Simulation summary

Q: What does SevenNet-l3i5 (machine-learned potential) give for Sn$_2$PbBaO$_6$ [Amm2] (ε$_{biax}$ = +2% in the (001) plane)?
A: The volume is 15 Å³ per atom.

Task: estimate the r²SCAN result for ZrGeSi$_2$O$_8$ [P3m1] (at the lattice parameters of TiGeSi$_2$O$_8$).
Answer: calculated band gap 4.9 eV

Q: What does PBEsol+D3(BJ) give for SrGaAl2Si [P-3m1]?
A: The volume is 22 Å³ per atom.

Q: What does PET-OMat-S (machine-learned potential) give for SnSi$_3$O$_8$ [Cmmm] (ε$_{biax}$ = +1% in the (001) plane)?
A: The strain energy E$_s$ is 2.140 meV/atom and the average in-plane stress (σ$_{xx}$ + σ$_{yy}$)/2 (tensile > 0) is 3.651 GPa.

Task: estimate the PBE result for Al$_2$CuNi [P4/mmm] (ε$_{biax}$ = -0.5% in the (100) plane).
Answer: mean density of states in a window of roughly ±0.2 eV centred on E$_F$ 0.227 states/eV per atom, mean Fermi speed 9.277 10⁵ m/s, strain energy E$_s$ 0.308 meV/atom and average in-plane stress (σ$_{xx}$ + σ$_{yy}$)/2 (tensile > 0) -0.662 GPa

When unstrained AlN (wurtzite, P63mc) is measured, the static permittivity is 8.8.
Q: What does RPBE+D4 give for AlN ([0001], [1$\bar{1}$00] shear strain component = +3.6%)?
A: The ε$_s$ is 8.

Task: estimate the PBE result for Si$_3$GePb$_2$ [F222].
Answer: formation energy from the elements 0.4 eV per atom

Q: What does HSE06 give for ScAlN2 [R-3m]?
A: The calculated band gap is 1.9 eV.

Q: What does PBEsol give for Si$_6$C [R3m] (uniaxially strained by -2.25% along [11$\bar{2}$0], zero transverse strain)?
A: The mean density of states in a window of roughly ±0.4 eV centred on E$_F$ is 0.129 states/eV per atom, the strain energy E$_s$ is 4.395 meV/atom and the axial stress under uniaxial loading (tensile positive) is -3.667 GPa.

Q: What does optB88-vdW give for ZnLa$_3$ [Pm$\bar{3}$m]?
A: The mean density of states in a window of roughly ±0.2 eV centred on E$_F$ is 1.195 states/eV per atom.

Experiment gives BN (F-43m) a volume of 5.91 Å³/atom (diffraction).
Task: estimate the LDA result for BN [P$\bar{6}$m2].
Answer: volume 9 Å³ per atom

Experimentally, unstrained B (β, R-3m) has a band gap of 1.53 eV (direct).
Task: estimate the GW (G₀W₀@PBE) result for alpha-B [R-3m] (-1.6% biaxial strain in the (10-10) plane).
Answer: calculated band gap 1.8 eV

Q: What does r2SCAN+rVV10 give for PbSi$_3$C$_3$Sn [P3m1] (ε$_{biax}$ = +1.6% in the (0001) plane)?
A: The strain energy E$_s$ is 9.470 meV/atom and the average in-plane stress (σ$_{xx}$ + σ$_{yy}$)/2 (tensile > 0) is 6.154 GPa.

Q: What does PBE give for Al5N2PAs2 [R3m]?
A: The modulus of rigidity (Hill average) is 26.83 GPa, the Young's modulus (Voigt–Reuss–Hill average) is 73.30 GPa, the c$_{11}$ is 114.4 GPa, the c$_{12}$ is 83.77 GPa, the c$_{13}$ is 57.74 GPa and the c$_{33}$ is 204.6 GPa.

Task: estimate the PBEsol result for CoFeB$_2$ [Pmc2$_1$] (ε$_{biax}$ = -2.4% in the (001) plane).
Answer: magnetization M 0.3 μB/atom

Task: estimate the PET-OMAD-S (machine-learned potential) result for Cd$_2$SSe [P$\bar{4}$m2] (P$\bar{4}$m2 ordering, 67% unlike pairs).
Answer: volume 26 Å³ per atom